First-principles data

| crystal | space group | system | theory | mean atomic volume [Å³ per atom] | observed |
|---|---|---|---|---|---|
| PdCo2Pt5Ni2 | P2/m | +2% uniaxial strain along [100] | EAM (force field) | 13.3 | - |
| InAgS2O8 | C2/m | - | MACE-MPA-0 (machine-learned potential) | 14.7 | - |
| Hg4SnSeTe4 | I4/mmm | - | PET-MAD-S 1.6 (machine-learned potential) | 28.3 | - |
| Zr3Pd4Si4 | Immm | - | r2SCAN+rVV10 | 16.0 | - |
| AgTeS2 | Pmn2_1 | at 4 GPa | DFT-HSE06 | 22.2 | - |
| MnTi6Sb2 | P-62m | - | DFT-PBEsol | 17.0 | - |
| Al3NiRu2 | P4/mmm | - | optPBE-vdW | 13.2 | - |
| SnAuBa | P-6m2 | - | DFT-PBEsol | 29.3 | - |
| Pt5Cr | Cmmm | - | DFT-PBEsol | 14.6 | - |
| Ga2Al2ScN5 | I-4m2 | +1% biaxial strain in the (001) plane | DFT-HSE06 | 11.6 | - |
| Co2Cu2TeO6 | C2/m | - | PET-OMat-S (machine-learned potential) | 11.7 | - |
| GaLiSTe | P3m1 | - | rev-vdW-DF2 | 22.6 | - |
| HgCdSeTe | P3m1 | +2.4% uniaxial strain along [1-100] | PET-MAD-S 1.6 (machine-learned potential) | 32.6 | - |
| Zn2Ni4TiGe | Immm | - | DFT-r2SCAN | 12.2 | - |
| GaAu2Mg | P6_3/mmc | - | DFT-PBEsol | 17.8 | volume 17.91 Å³/atom (297 K, diffraction) |
| RbRaF6 | P3 | - | r2SCAN+SOC | 17.5 | - |
| PtAgMo | Cmmm | - | BEEF-vdW | 16.5 | - |
| Pt8Sc2P | P4/mmm | at 3 GPa | DFT-r2SCAN | 15.5 | - |
| Pd12WMg3 | P4/mmm | - | MACE-MPA-0 (machine-learned potential) | 15.7 | - |
| monoclinic Cu2GeS3 | Cc | -2% biaxial strain in the (100) plane | SevenNet-0 (machine-learned potential) | 18.4 | - |
| Sb4AlN3As2 | Cm | - | DFT-r2SCAN | 21.4 | - |
| CuCrNb4B4 | P4/m | - | DFT-HSE06 | 11.3 | - |
| BiBr3 | P21/c | -0.5% uniaxial strain along [010] | PET-OMat-S+D3(BJ) (machine-learned potential) | 35.3 | unstrained BiBr3 (C2/m): volume 36.37 Å³/atom (diffraction) |
| Ag3AuHg2O8 | P-1 | -1% uniaxial strain along [100] | DFT-r2SCAN | 13.0 | - |